Simulation summary

HSE06+D3(BJ) gives SbI2 (C2/m) a calculated smallest direct gap of 0.989 eV.
hybrid DFT (HSE06) gives tetragonal Be4ZnTe5 (I-4m2) (remark: doubtful: it includes the strain energy of another functional's geometry) a formation energy of -0.50 eV/atom.
RPA@PBEsol predicts that tetragonal ScTiCo2 (P4/mmm) (remark: doubtful: it includes the strain energy of another functional's geometry) has a formation energy of -0.32 eV/atom.
PET-OMat-S (machine-learned potential) predicts that tetragonal Cs2CrF5 (P4/mmm) has a bulk modulus of 22 GPa.
ωB97X predicts that monoclinic KAuPSe3 (C2/m) has a calculated band gap of 6.53 eV. When it is measured, the band gap is 1.93 eV (powder, 295 K, diffuse reflectance absorption edge).
LAK gives triclinic Si4CSn2Ge (P1) a calculated band gap of 0.00 eV.
r²SCAN+D3(BJ) predicts that triclinic C6H4F8N2O6 (P-1) has a volume of 10.5 Å³/atom. Experiment gives C6H4F8N2O6 (P-1) a volume of 11.69 Å³/atom (293 K, diffraction).
DFT (r2SCAN) predicts that LiSc2OsO6 (P21/c) (+1% biaxial strain in the (001) plane) has a volume of 10.6 Å³/atom.
HISS gives tetragonal ScNb2Al4 (I4/mmm) (on the lattice of LuNb2Al4) a calculated band gap of 0.00 eV.
DFT (PBEsol) gives tetragonal TiFe2In (P4/mmm) (spins parallel) a density of states within about 0.4 eV of the Fermi level of 1.075 states/eV per atom, a spin polarisation near the Fermi level of -43.57 % and a largest spin moment on one atom of 0.508 μB.
PET-MAD-S 1.6 (machine-learned potential) predicts that tetragonal AgPbSeF (P4/nmm) has an elastic constant C44 of 21.08 GPa, a Poisson's ratio (Hill average) of 0.345, a longitudinal speed of sound in a polycrystal of 3.207 km/s, a transverse speed of sound in a polycrystal of 1.560 km/s and an elastic Debye temperature of 191.2 K.
DFT (r2SCAN) predicts that orthorhombic Sc3SbIn2F14 (Imm2) has a formation energy of -3.38 eV/atom.
DFT (LDA) predicts that orthorhombic Au2SnS2Se (Cmc2_1) has a formation energy of -0.09 eV/atom.
DFT (PBEsol) gives MnMoP2 (P63/mmc) a formation energy of -0.69 eV/atom.
WC predicts that rhombohedral ordered Hg0.25Zn0.75S (R3m) has a mean electron effective mass of 0.12 m_e.
r²SCAN+D3(BJ)-ATM predicts that trigonal TiPt2S2Se4 (P3m1) (at 0.5 GPa) has a volume of 20.7 Å³/atom.
r²SCAN+D3(BJ)-ATM predicts that tetragonal YPdAl5 (P4/mmm) (-1% uniaxial strain along [100]) has a volume of 17.9 Å³/atom.
hybrid DFT (HSE06) predicts that Ba2TiSnO6 (Pmm2) has a lattice constant a of 4.051 Å, a lattice constant b of 8.054 Å, a lattice constant c of 4.122 Å, a density of 6.634 g/cm³ and a mean distance to the nearest neighbour of 2.125 Å.
optB88-vdW gives hexagonal Y2SnC (P6_3/mmc) (-3.6% uniaxial strain along [11-20]) a density of states within about 0.2 eV of the Fermi level of 0.392 states/eV per atom.
AM05 predicts that vacancy-ordered double perovskite Rb2SnCl6 (Fm-3m) (on the lattice of Cs2SnCl6) has a Poisson's ratio (Hill average) of 0.239, a longitudinal speed of sound in a polycrystal of 2.133 km/s, a transverse speed of sound in a polycrystal of 1.250 km/s and an elastic Debye temperature of 127.5 K.
rSCAN predicts that Sn2GeSi (I-42d) (remark: doubtful: it includes the strain energy of another functional's geometry) has a formation energy of 0.09 eV/atom.
PBEsol+DMFT predicts that hexagonal Sc3RuIr2Al3 (P-62m) (-3.6% uniaxial strain along [0001]) has a largest lasting moment of a d shell in the paramagnet of 0.090 μB, a largest instantaneous moment of a d shell of 1.407 μB and a mass enhancement of the quasiparticles of 1.018.
DFT (r2SCAN) predicts that Rb2PuO2Cl4 (C2/m) (+1.6% biaxial strain in the (001) plane) has a net magnetic moment of 0.22 μB/atom.
DFT (r2SCAN) gives trigonal Ni2Au3CuSn6 (P-31m) (P-31m order with 33% unlike pairs) a volume of 19.9 Å³/atom.
EV93 gives tetragonal NaLiZnTe2 (I-4m2) (remark: doubtful) a hole mass (harmonic mean over directions) of 0.556 m_e.
PET-OMat-S (machine-learned potential) gives Ge6Se5Te (C2/m) (at 2 GPa) a volume of 23.0 Å³/atom.
PBEsol+DMFT predicts that orthorhombic CoNi4Au3 (Cmmm) has a largest lasting moment of a d shell in the paramagnet of 1.680 μB and a largest instantaneous moment of a d shell of 1.882 μB.
HSE03 gives tetragonal LiGaSnSe4 (I-4) a calculated band gap of 2.27 eV.
DFT (r2SCAN) predicts that monoclinic ordered Ga0.5Al0.5N (Cm) (-0.8% biaxial strain in the (001) plane) has a calculated band gap of 3.53 eV.
rev-vdW-DF2 predicts that trigonal sulfur (S) (P3_221) (+1% uniaxial strain along [0001]) (remark: doubtful: it relaxed to a cell whose proportions differ from the given one's by over 8%) has a volume of 23.9 Å³/atom. Experiment gives unstrained S (Fddd) a volume of 25.78 Å³/atom (diffraction).
PET-MAD-S 1.6 (machine-learned potential) predicts that rhombohedral CdSiBr6 (R-3) has a shear modulus (Hill average) of 13.75 GPa, a Young's modulus (Hill average) of 35.52 GPa, an elastic constant C11 of 44.20 GPa, an elastic constant C12 of 14.98 GPa, an elastic constant C13 of 19.79 GPa and an elastic constant C33 of 64.01 GPa.
optB88-vdW predicts that tetragonal YRh2B2C (I4/mmm) (remark: without LO-TO splitting) has a highest zone-center phonon frequency of 1280 cm-1.